DFT results

With DFT-PBEsol, we obtain for B₂FePd [Imma, No. 74] (spin-paired calculation) an atomic volume of 9 Å3/atom.
With DFT-PBEsol, we obtain for AgNiSn₂ [P2₁/m, No. 11] an atomic volume of 19 Å3/atom.
With DFT-r2SCAN, we obtain for ordered AlP₀.₅Sb₀.₅ [P1, No. 1] an atomic volume of 25 Å3/atom.
Calculations on C₆H₆N₂O₅ [P2₁/c, No. 14] with HSE06+D3 yield an atomic volume of 10 Å3/atom. Measurements on C6H6N2O5 (P21/c) find a volume of 10.14 Å³/atom (150 K, diffraction).
With CHGNet 0.3.0 (machine-learned potential), we obtain for VB [I41/amd] (at 10 GPa) an atomic volume of 9 Å3/atom. In the lab, VB (Cmcm) at ambient pressure shows a volume of 9.43 Å³/atom (diffraction).
Calculations on HfTe5 [Cmcm] with rev-vdW-DF2 yield an atomic volume of 33 Å3/atom. As measured, HfTe5 (Cmcm) has a volume of 32.95 Å³/atom (diffraction).
With rMS-RPBEl, we obtain for TiC [P63/mmc] (at 6 GPa) an atomic volume of 11 Å3/atom. In the lab, TiC (Fm-3m) at ambient pressure shows a volume of 10.13 Å³/atom (diffraction).
Calculations on HgSSe₄Zn₄ [I4̄m2, No. 119] with DFT-PBEsol yield an atomic volume of 23 Å3/atom.
Calculations on Kr [R-3m] with PET-OMAD-S+D3(BJ) (machine-learned potential) yield an atomic volume of 131 Å3/atom.
Calculations on ordered ScTe₀.₇₅Se₀.₂₅ [Cmmm, No. 65] (ε_[100] = +1.2%, uniaxial) with DFT-PBEsol yield an atomic volume of 23 Å3/atom.
With DFT-r2SCAN, we obtain for Al₆Ba₄O₁₂Te [I4̄3m, No. 217] an atomic volume of 19 Å3/atom.
With PET-OMAD-S (machine-learned potential), we obtain for Ba2GaO3Br [P4/nmm] an atomic volume of 19 Å3/atom.